K2MgPbO4 [F-43m]
functional: MACE-MPA-0 (machine-learned potential)
lowest optical phonon at the zone centre (negative if imaginary): -167.2 cm⁻¹

NiB [Cmcm]
functional: DFT-PBE
lattice constant a: 2.949 Å
lattice constant b: 7.360 Å
lattice constant c: 2.979 Å
density: 7.140 g/cm³
mean distance to the nearest neighbour: 1.946 Å
experimental value: a = 2.925, b = 7.396, c = 2.966 Å (diffraction, on the paper's own axes), density 7.13 g/cm³ (CrB type)

cristobalite-type boron arsenate [I-4], under biaxial strain of +3% in the (001) plane
functional: optB86b-vdW
energy relative to the unstrained cell: 3.348 meV/atom
mean in-plane stress, positive in tension: 1.857 GPa

Cd3Be3SSe5 [P3m1]
functional: DFT-PBE
elastic Debye temperature: 255.7 K

Pb2Hf2N3F3 [Pmmm]
functional: SevenNet-l3i5 (machine-learned potential)
remark: without LO-TO splitting
highest zone-center phonon frequency: 700 cm⁻¹

Rh2CdSn [Fm-3m], at 7.5 GPa
functional: DFT-PBE
density of states within about 0.2 eV of the Fermi level: 0.608 states/eV per atom
mean Fermi velocity: 3.813 10⁵ m/s

silver arsenide [Pmm2], under biaxial strain of -2% in the (001) plane
functional: DFT-PBEsol
volume: 17.0 Å³ per atom

Pt2Mo-type VNi2 [Immm], [100] axis strained uniaxially by +2%
functional: WC
density of states within about 0.2 eV of the Fermi level: 0.895 states/eV per atom
mean Fermi velocity: 3.251 10⁵ m/s

CsRbPdBr5F [Imm2]
functional: DFT-PBEsol
mean electron effective mass: 0.62 electron masses

ordered In0.5Ga0.5P0.5As0.5 [P3m1], (0001) biaxial strain, ε∥ = +2.4%, ε⊥ = 0
functional: DFT-PBEsol
mean distance to the nearest neighbour: 2.503 Å
shortest distance from As to its first shell of neighbours: 2.473 Å
longest distance from As to its first shell of neighbours: 2.598 Å

ordered W0.75Mo0.25O3 [Amm2], [100] axis strained uniaxially by -3%
functional: DFT-PBE
theoretical band gap: 0.40 eV

In2GeSnO7 [Cm]
functional: RPBE
remark: doubtful: it includes the strain energy of another functional's geometry
formation energy: -1.37 eV per atom

RhCuAl4 [P4/mmm], at 5 GPa
functional: DFT-PBEsol
theoretical band gap: 0.00 eV

TaSiC2 [P3m1], under biaxial strain of +1.5% in the (0001) plane
functional: DFT-PBE
density of states within about 0.2 eV of the Fermi level: 0.198 states/eV per atom
energy relative to the unstrained cell: 6.693 meV/atom
mean in-plane stress, positive in tension: 5.754 GPa

ordered Mg0.2Cd0.8Se0.4Te0.6 [I-4m2]
functional: PET-MAD-S 1.6 (machine-learned potential)
volume: 32.0 Å³ per atom

ordered W0.5Mo0.5N [P3m1]
functional: PET-OMAD-S (machine-learned potential)
shear modulus (Hill average): 64.07 GPa
Young's modulus (Hill average): 178.3 GPa
elastic constant C11: 306.9 GPa
elastic constant C12: 198.2 GPa
elastic constant C13: 256.0 GPa
elastic constant C33: 618.5 GPa

Li2TaPO6 [P4/m], 4 GPa
functional: MACE-MPA-0+D3(BJ) (machine-learned potential)
volume: 9.4 Å³ per atom

Ti3Nb3Al2C4 [P-3m1], under biaxial strain of +3% in the (0001) plane
functional: DFT-PBEsol
density of states within about 0.4 eV of the Fermi level: 0.319 states/eV per atom
energy relative to the unstrained cell: 23.43 meV/atom
mean in-plane stress, positive in tension: 9.592 GPa

cubic ZrO2 [Fm-3m]
functional: DFT-PBEsol
lowest optical phonon at the zone centre (negative if imaginary): 247.6 cm⁻¹

Zn2ScAl3O8 [Cm]
functional: DFT-PBE
density: 4.315 g/cm³
mean distance to the nearest neighbour: 1.916 Å
lattice constant a: 17.09 Å
lattice constant b: 3.168 Å
lattice constant c: 5.501 Å
β of the conventional cell: 96.37 °

ZnCdO2 [P4/mmm], +3.6% biaxial strain in the (100) plane
functional: DFT-r2SCAN
lowest optical phonon at the zone centre (negative if imaginary): -175.3 cm⁻¹

cubic lead zirconate
functional: DFT-PBE
theoretical band gap: 2.33 eV

MoRuSe2Te2 [P2/m], 1 GPa
functional: rVV10
theoretical band gap: 0.00 eV

aluminum
functional: EAM (force field)
volume: 16.4 Å³ per atom
experimental value: volume 16.41 Å³/atom (diffraction)